Computed values

When H₃CdSCl₃ (Pm) is calculated with DFT-LDA (remark: doubtful: it relaxed to a cell whose proportions differ from the given one's by over 8%), the volume is 17 Å3/atom.
When MgCdS2 (P3m1) (-1% biaxial strain in the (10-10) plane) is calculated with MS1, the volume is 24 Å3/atom.
When Sc₅Co₄Si (P4/mmm) is calculated with DFT (PBEsol), the volume is 15 Å3/atom.
We ran PET-OMAD-S (machine-learned potential) on ordered CdSe₀.₅Te₀.₅ (P3m1) ((11-20)-plane biaxial strain: +3%) and found that its volume is 32 Å3/atom.
We ran PET-MAD-S 1.6 (machine-learned potential) on WPtGe (Pnma) and found that its volume is 15 Å3/atom.
When Mg₄Sc₅Ni (P4/mmm) (+1% [001] uniaxial strain) is calculated with MACE-MPA-0 (machine-learned potential), the volume is 22 Å3/atom.
When Ba₂Ge₂AsP₃ (C2) is calculated with HSE06 hybrid DFT, the volume is 26 Å3/atom.
In experiments on SnSe (Fm-3m), the volume is 27.27 Å³/atom (diffraction). We ran DFT (PBEsol) on SnSe (tin(II) selenide) (P-6m2) and found that its volume is 26 Å3/atom.
Experiment gives unstrained Si (Ia-3) a volume of 18.26 Å³/atom (diffraction). We ran PET-OMAD-S (machine-learned potential) on BC8 silicon (+1.5% [110] uniaxial strain) and found that its volume is 18 Å3/atom.
When K₂SnI₆ (P4/mnc) is calculated with DFT (PBEsol), the volume is 40 Å3/atom.
Experiment gives unstrained V3Pt (Pm-3n) a volume of 13.89 Å³/atom (diffraction). We ran MEAM (force field) on A15 V₃Pt ((001)-plane biaxial strain: -1%) and found that its volume is 14 Å3/atom.
We ran DFT (PBEsol) on La₅YAs₆ (C2/m) and found that its volume is 28 Å3/atom.
When Ag2O (Pn-3m) is measured, the volume is 17.98 Å³/atom (diffraction). We ran SevenNet-l3i5 (machine-learned potential) on Ag₂O (argentous oxide) (P4₂/mnm) and found that its volume is 16 Å3/atom.
We ran MACE-MPA-0+D3(BJ) (machine-learned potential) on Hg₄SSe₂Te (P-4m2) and found that its volume is 30 Å3/atom.
When CsAsO₂ (cesium metaarsenite) (P3₁21) is calculated with HSE06 hybrid DFT, the volume is 23 Å3/atom.
We ran HSE06 hybrid DFT on HfNbCoSi2 (C2/m) and found that its volume is 15 Å3/atom.
When Cd3Pb5O8 (Cm) is calculated with DFT (PBEsol), the volume is 17 Å3/atom.
We ran DFT (PBEsol) on V₃PdCu (I4mm) ((001)-plane biaxial strain: +1.5%) and found that its volume is 13 Å3/atom.
We ran r2SCAN meta-GGA on MgIrLi2 (I4/mmm) and found that its volume is 15 Å3/atom.
When HgSe (F-43m) is measured, the volume is 28.07 Å³/atom (diffraction). When rock-salt mercuric selenide is calculated with PBEsol+D3(BJ), the volume is 22 Å3/atom.
When Al2SnGeO7 (Cm) is calculated with MACE-MPA-0 (machine-learned potential), the volume is 12 Å3/atom.
We ran rev-vdW-DF2 on MoVPt₂Se₈ (P2) and found that its volume is 21 Å3/atom.
We ran MEAM (force field) on CoPd₅ (R32) ((0001)-plane biaxial strain: -2%) and found that its volume is 14 Å3/atom.
Measurements on unstrained Nb3Sb (Pm-3n) find a volume of 18.24 Å³/atom (diffraction). We ran r2SCAN meta-GGA on Nb₃Sb (Pm-3n) (-2% [001] uniaxial strain) and found that its volume is 18 Å3/atom.